First-principles data

tetragonal ZrV (P4/nmm)
functional: SOGGA
V/N: 17.4 Å^3/atom

CaMgSe2 (R-3m)
functional: AM05
formation enthalpy: -1.68 eV/atom

rhombohedral boron monosulfide
functional: r2SCAN+D3(BJ)
formation enthalpy: -0.54 eV/atom

orthorhombic Hf4AuZn (Cmmm)
functional: HSE06
V/N: 20.3 Å^3/atom

orthorhombic MgZn2Ge3 (Cmmm)
functional: OFR2
formation enthalpy: 0.17 eV/atom

orthorhombic Si3C (Imm2), -4.5% biaxial strain in the (001) plane
functional: CHGNet 0.3.0 (machine-learned potential)
V/N: 13.9 Å^3/atom

monoclinic HfZr2TaN4 (P2/m)
functional: PBEsol
formation enthalpy: -1.72 eV/atom

orthorhombic GeSi3 (Cmcm)
functional: evGW@r2SCAN
calculated band gap: 1.13 eV

trigonal calcium nitride (P-3m1)
functional: evGW@r2SCAN
calculated Eg (direct): 3.307 eV
measured: Ca3N2 (α, anti-bixbyite, Ia-3): band gap = 1.55 eV

Ag2CdSnSSe3 (Cm)
functional: r2SCAN+D3(BJ)
remark: doubtful: it includes the strain energy of another functional's geometry
formation enthalpy: -0.41 eV/atom

Pd5Pb (R32)
functional: r2SCAN
calculated band gap: 0.00 eV

CuGaC4N4 (P-43m), +1.5% uniaxial strain along [111], other dimensions held
functional: r2SCAN
calculated band gap: 3.30 eV

triclinic Cu2HgBrCl2I (P1), -0.8% biaxial strain in the (001) plane
functional: GFN1-xTB (tight binding)
V/N: 28.1 Å^3/atom

TiRhSi (P63/mmc)
functional: r2SCAN
formation enthalpy: -0.91 eV/atom

monoclinic KLu2NbO6 (C2/m)
functional: MACE-MPA-0 (machine-learned potential)
V/N: 13.8 Å^3/atom

tetragonal Ti2VSi2 (P4/mbm)
functional: PBEsol
remark: without LO-TO splitting
highest phonon wavenumber at q = 0 (without LO–TO splitting): 484 cm-1

orthorhombic InAl4As3P2 (Imm2)
functional: PBEsol
speed of sound (longitudinal, polycrystalline): 5.814 km s⁻¹
polycrystalline shear wave velocity: 3.214 km s⁻¹
Debye temperature derived from elastic moduli: 375.8 K

tetragonal NbNiGe (P4/nmm), on the lattice of ZrNiGe
functional: PBEsol
ρab (phonon-limited, 300 K): 64.53 μΩ·cm
phonon resistivity ρph parallel to c at room temperature: 60.47 μΩ·cm
electron-phonon coupling parameter: 0.575
electron mean free path at room temperature: 2.326 nm

trigonal SrBaNI (P-3m1)
functional: PET-MAD-S 1.6 (machine-learned potential)
V/N: 29.2 Å^3/atom

hexagonal vanadium diboride
functional: PBEsol
V/N: 7.7 Å^3/atom
measured: volume = 7.82 Å³/atom (diffraction)

cubic ScLaCuGa (F-43m)
functional: PET-MAD-S 1.6 (machine-learned potential)
lowest zone-centre optic mode frequency (negative when imaginary): 37.41 cm-1

trigonal CdZn2SeTe2 (P3m1)
functional: PET-OMat-S+D3(BJ) (machine-learned potential)
lowest zone-centre optic mode frequency (negative when imaginary): 28.02 cm-1

trigonal In2AlN3 (P-3m1), at 3 GPa
functional: r2SCAN
lattice parameter a: 3.136 Å
c-axis length: 7.773 Å
density: 7.493 g/cc
average distance from each atom to its closest neighbor: 2.194 Å
minimum first-shell distance around In: 2.273 Å
largest In–ligand distance in the first coordination shell: 2.301 Å

rhombohedral GaAl6As5P2 (R3m)
functional: PBEsol
polycrystalline shear wave velocity: 3.416 km s⁻¹
Debye temperature derived from elastic moduli: 403.2 K